DFT results

Calculations on ordered Ta0.2Nb0.8N (I4/m) with PET-MAD-S 1.6 (machine-learned potential) yield a single-crystal elastic constant C44 of 65.69 GPa.
With PBEsol+D3, we obtain for the Zn2CdSSe2 (11-20) surface (P3m1) (4.0 Å slab) a valence band maximum below the vacuum level of 5.84 eV.
Calculations on the Al2NP (11-20) surface (P3m1) (5.2 Å slab) with HSE06 yield a calculated E_g (direct) of 2.480 eV.
With WC, we obtain for the AlGa2P3 (11-20) surface (P3m1) (5.8 Å slab) a valence band maximum below the vacuum level of 5.41 eV.
Calculations on Pb2SSe (R-3m) with PBE yield a lattice parameter a of 4.319 angstrom, a lattice parameter c of 21.16 angstrom, a crystallographic density D_x of 7.654 g/cm3, a mean nearest-neighbor separation of 3.036 angstrom and a shortest interatomic distance d_min of 3.016 angstrom.
With HSE06@PBE, we obtain for a sheet of Mg4H2O5 (P-3m1) (2L) a calculated E_g (direct) of 4.167 eV.
With SevenNet-l3i5 (machine-learned potential), we obtain for rock-salt rubidium bromide an average volume per atom of 43.7 Å³/atom. Measurements on RbBr (Fm-3m) find a volume of 40.65 Å³/atom (diffraction).
With AM05, we obtain for WSiC2 (P63mc) a density of states N(E) averaged over approximately E_F ± 0.4 eV of 0.452 states/eV per atom.
Calculations on the TaVC2 (110) surface (P4/mmm) (8.6 Å slab) with PBE yield a surface energy γ of 1.36 J/m².
Calculations on a sheet of ordered MoS0.5Se1.5 (P2/m) (2L) with HSE06@PBE yield a calculated band gap of 1.59 eV.
With LDA, we obtain for the (100) surface of tetragonal SrTiO3 (I4/mcm) (11.0 Å film) a valence band maximum below the vacuum level of 6.62 eV. In the lab, SrTiO3 (cubic perovskite, Pm-3m) shows an ionisation energy of 7.5 eV ((001) face, photoelectron spectroscopy).
With PBEsol, we obtain for AlCuAg2 (P3m1) a calculated band gap of 0.00 eV.